Simulation summary

- LaScO₃ (lanthanum scandium oxide) (I4/mcm): MACE-MPA-0 (machine-learned potential) volume 13.4 Å³ per atom [measured: LaScO3 (Pnma): volume = 13.31 Å³/atom (diffraction)]
- Cu₆PbSb (P4/mmm): vdW-DF2 (remark: doubtful: it includes the strain energy of another functional's geometry) formation energy 0.36 eV per atom
- HfWO₅ (Pmc2₁): rev-vdW-DF2 computed band gap 0.94 eV
- baddeleyite-type titanium(IV) oxide (P2₁/c), biaxial ε∥ = +3%, (100) plane: HSE06 (remark: doubtful: it includes the strain energy of another functional's geometry) energy relative to the unstrained cell 13.60 meV/atom
- LaB₂C₂ (P4/mbm), +1.5% [110] uniaxial strain: PBEsol lattice constant a 5.411 Å, lattice constant c 3.901 Å, density 5.366 g/cm³, mean distance to the nearest neighbour 1.793 Å, shortest distance from La to its first shell of neighbours 2.804 Å, longest distance from La to its first shell of neighbours 2.876 Å [measured: unstrained LaB2C2 (P4/mbm): a = 5.402, c = 3.959 Å (diffraction)]
- Mn₃Ni₃SbP₂ (P6̄): MACE-MPA-0 (machine-learned potential) formation energy -0.36 eV per atom
- Al₂O₃ (aluminum(III) oxide) (R3̄), under +1.5% shear between [11̄00] and [0001]: RPBE computed smallest direct gap 5.535 eV [measured: unstrained Al2O3 (α (sapphire), R-3c): band gap = 8.8 eV]
- Rb₃ScCl₆ (Fm3̄m): BLYP (remark: doubtful) hole mass (harmonic mean over directions) 2.829 m_e